## NbP (niobium monophosphide) (Fm-3m)
MS2 results
average DOS within approximately ±0.2 eV of the Fermi level: 0.744 states/eV per atom
⟨vF⟩: 6.778 10⁵ m/s

## Ga4Al2Sb2PN3 (Pm), +1.6% uniaxial strain along [001]
PBEsol results
first-shell Sb bond distance (max.): 2.768 Å
average lateral strain: -0.451 %

## Ni₉Pt₂Pd (P4/mmm)
revTPSS results
remark: doubtful: it includes the strain energy of another functional's geometry
E_f: -0.01 eV atom⁻¹

## Ag2Cu3Se4 (P-43m), +1.6% biaxial strain in the (001) plane
PBEsol results
volume: 21.2 A^3/atom

## MgZnO2 (P3m1), -0.5% biaxial strain in the (0001) plane
PW91 results
electron effective mass m*: 0.26 mₑ

## HLuO₂ (Pa-3)
PET-OMat-S+D3(BJ) (machine-learned potential) results
volume: 9.9 A^3/atom

## BaSrTi₂O₆ (BST 50/50) (Pmm2), +1.6% axial strain in the [001] direction
SCAN results
remark: doubtful
hole conductivity effective mass (directional harmonic mean): 1.231 mₑ

## Bi₂Sr₂MgCu₂O₈ (I4/mmm), at a pressure of 3 GPa
PBE+D3(BJ) results
volume: 13.4 A^3/atom

## Mo (molybdenum) (Fm-3m)
PBEsol results
calculated density: 10.22 g cm⁻³
mean distance to the closest neighbouring atom: 2.804 Å
a-axis lattice constant: 3.965 Å
mean Mo-site bond distance (CN = 12): 2.804 Å
measured: Mo (cubic, Im-3m): density = 10.2 g/cm³

## InGa2AlO6 (Cm), +1.5% biaxial strain in the (001) plane
MACE-MPA-0 (machine-learned potential) results
volume: 11.8 A^3/atom

## Rb₂TaNbO₆ (P4/mmm)
PBEsol results
remark: doubtful
electron effective mass m*: 0.39 mₑ

## Li₂Co₃TaO₈ (R-3m)
BLYP results
calculated energy band gap: 1.14 eV

## RuCoTi₂Si₈ (P2/m)
PBE results
average DOS within approximately ±0.4 eV of the Fermi level: 0.411 states/eV per atom

## IrAgCuIn (Pmmm), -2.25% (001) biaxial strain, out-of-plane dimension fixed
PBEsol results
average DOS within approximately ±0.2 eV of the Fermi level: 0.243 states/eV per atom
⟨vF⟩: 7.247 10⁵ m/s
strain-induced change in total energy: 22.83 meV per atom

## BaMgTe₂O₇ (Ama2)
LAK results
remark: doubtful
hole conductivity effective mass (directional harmonic mean): 1.816 mₑ

## CdHgZn2S4 (Cm), -3% biaxial strain in the (100) plane, other dimensions held
AM05 results
calculated energy band gap: 1.10 eV

## 8H-carborundum, +0.75% (0001) biaxial strain
PBE+D3(BJ) results
electron effective mass m*: 0.38 mₑ
measured: unstrained SiC (α, P63mc): electron mass = 0.6 m_e (averaged effective mass)

## GeSc2Te4 (I-4m2), +1.6% biaxial strain in the (001) plane
PBEsol results
out-of-plane strain normal to (001): -0.309 %

## FePd (iron palladium) (R-3m)
PBEsol results
a-axis lattice constant: 2.675 Å
cell length c: 12.87 Å
calculated density: 10.14 g cm⁻³
mean distance to the closest neighbouring atom: 2.642 Å

## V8CN (P4/mmm)
PBE results
E_f: -0.31 eV atom⁻¹

## I-aurous bromide, -1.5% (001) biaxial strain
PBE+D3(BJ) results
remark: doubtful
electron effective mass m*: 0.18 mₑ

## MnO₂ (manganese(IV) oxide) (Pa-3), FM
PBEsol results
E_f: -1.58 eV atom⁻¹
measured: MnO2 (phase not stated): formation enthalpy = -520 kJ/mol (298 K)

## Co2AgCu (P-6m2)
PBEsol results
second-order elastic constant C12: 160.1 GPa
second-order elastic constant C13: 94.74 GPa
second-order elastic constant C33: 271.6 GPa
second-order elastic constant C44: 51.35 GPa
largest on-site spin moment: 1.646 μB
orientationally averaged unscreened plasma frequency: 6.341 eV

## InGaP₂ (P3m1)
GFN1-xTB (tight binding) results
volume: 24.1 A^3/atom

## HgSnSe₃ (P3m1), +3.6% axial strain in the [11-20] direction
PBE+D3(BJ) results
average lateral strain: -1.134 %

## Cd₂CoReO₆ (P2₁/c)
PBE+U results
E_f: -1.59 eV atom⁻¹

## B2 LuAu, -3% (111) biaxial strain
r2SCAN results
a-axis lattice constant: 3.479 Å
calculated density: 14.70 g cm⁻³
mean distance to the closest neighbouring atom: 2.969 Å
distance from gold to the closest atom in its first coordination shell: 2.969 Å
first-shell Au bond distance (max.): 3.141 Å
out-of-plane strain normal to (111): 3.384 %
measured: unstrained LuAu (Pm-3m): a = 3.495 Å (diffraction)

## K₂PtSi₂ (P-3m1), in the unit cell of Rb₂PtSi₂
r2SCAN results
mean distance to the closest neighbouring atom: 2.703 Å
mean K-site bond distance (CN = 6): 3.635 Å

## CaMg₂Sb₂ (P-3m1)
PBE0@PBE results
calculated energy band gap: 2.03 eV

## TaW₃GeSi₇ (Cm), +3% axial strain in the [010] direction
PET-OMAD-S (machine-learned potential) results
volume: 14.0 A^3/atom

## marcasite iron ditelluride (Pnnm)
MS2 results
calculated minimum direct band gap: 0.847 eV

## HfSnS₂Se₂, isolated sheet
PBEsol results
average DOS within approximately ±0.2 eV of the Fermi level: 0.142 states/eV per atom